Calculated properties

With PBEsol+D3(BJ), we obtain for K2Zn3Te4 (P-43m) (pressurized to 1 GPa) a volume of 32.1 Å³ per atom. Calculations on TaWMo2Se8 (Cm) with GFN1-xTB (tight binding) yield a volume of 19.1 Å³ per atom. With PBE, we obtain for Al4P2AsSb (Pmm2) (under uniaxial strain of +3% in the [001] direction) a volume of 23.9 Å³ per atom. With PBEsol, we obtain for CoIrNi2Si4 (Pm) a volume of 12.4 Å³ per atom. Calculations on Fe3Pd (Cmmm) (pressurized to 3 GPa) with MACE-MPA-0 (machine-learned potential) yield a volume of 12.9 Å³ per atom. In the lab, Fe3Pd (Pm-3m) at ambient pressure shows a volume of 13.91 Å³/atom (diffraction). With Stillinger-Weber (force field), we obtain for Hg5S4Se (R3m) a volume of 25.7 Å³ per atom. With PBE+U, we obtain for Mg15Eu4Cu4Al (Cmmm) a volume of 23.8 Å³ per atom. With PBEsol, we obtain for LuCuSn (P63mc) (biaxial ε_∥ = -1.6%, (10-10) plane) a volume of 19.4 Å³ per atom. With PBE, we obtain for Li2Cd2NAs (R3m) (pressurized to 5 GPa) a volume of 16.0 Å³ per atom. Calculations on Ba2LaNbO6 (C2/m) (+1.5% uniaxial strain along [001]) with PET-OMAD-S (machine-learned potential) yield a volume of 16.2 Å³ per atom. In experiments on unstrained Ba2LaNbO6 (C2/m), the volume is 15.61 Å³/atom (300 K, diffraction). Calculations on bismuth tellurochloride (BiTeCl) (P63mc) (biaxial ε_∥ = +0.8%, (0001) plane) with PBE+D3(BJ) yield a volume of 32.6 Å³ per atom. Calculations on TaW2MoC4 (Amm2) with PBEsol yield a volume of 10.5 Å³ per atom. Calculations on HfZrSnO6 (P3m1) (pressurized to 15 GPa) with PET-OMAD-S (machine-learned potential) yield a volume of 10.2 Å³ per atom. Calculations on HgNb2 (P63/mmc) with PBEsol yield a volume of 18.2 Å³ per atom. Calculations on FeB-type titanium monosilicide (Pnma) (biaxial ε_∥ = +1.2%, (001) plane) with PET-OMat-S (machine-learned potential) yield a volume of 15.2 Å³ per atom. With MS2, we obtain for TiGe (F-43m) a volume of 24.6 Å³ per atom. Calculations on TaNb3N4 (C2/m) (pressurized to 5 GPa) with MACE-MPA-0 (machine-learned potential) yield a volume of 11.0 Å³ per atom. Calculations on SiGe3O8 (Cmmm) with SevenNet-l3i5 (machine-learned potential) yield a volume of 9.2 Å³ per atom. With PBE, we obtain for CoZnTe2 (P3m1) a volume of 27.0 Å³ per atom. With rev-vdW-DF2, we obtain for Ge2SiC (P-6m2) a volume of 20.3 Å³ per atom. With MACE-MPA-0 (machine-learned potential), we obtain for BaCaTi2O6 (P4/mmm) (P4/mmm atomic arrangement with 67% mixed pairs) a volume of 12.4 Å³ per atom. Calculations on V3GaO6 (R3) with PBE yield a volume of 21.0 Å³ per atom. Calculations on NbVO4 (Cmmm) with PET-OMat-S (machine-learned potential) yield a volume of 11.6 Å³ per atom. With rVV10, we obtain for Ge2As2Te5 (P-3m1) (-1.2% biaxial strain in the (0001) plane) a volume of 28.7 Å³ per atom.